Computed values

NaCl (sodium chloride)
functional: HSE06@PBE
calculated bandgap: 6.51 eV
expt.: band gap 8.5 eV (NaCl structure, approximate value)

rock-salt TiN in Fm-3m, -1% uniaxial strain along [110]
functional: PBE
V/N: 9.6 Å³ per atom
expt.: unstrained TiN (Fm-3m): volume 9.51 Å³/atom (diffraction)

Pt3GeSi in Cmcm, -3% biaxial strain in the (001) plane, other dimensions held
functional: MACE-MPA-0 (machine-learned potential)
strain-induced change in total energy: 41.02 meV per atom
average of the two in-plane principal stresses (tension taken as positive): -15.33 GPa

Au2Pb in No. 227
functional: PBEsol
V/N: 20.9 Å³ per atom
expt.: volume 20.75 Å³/atom (diffraction)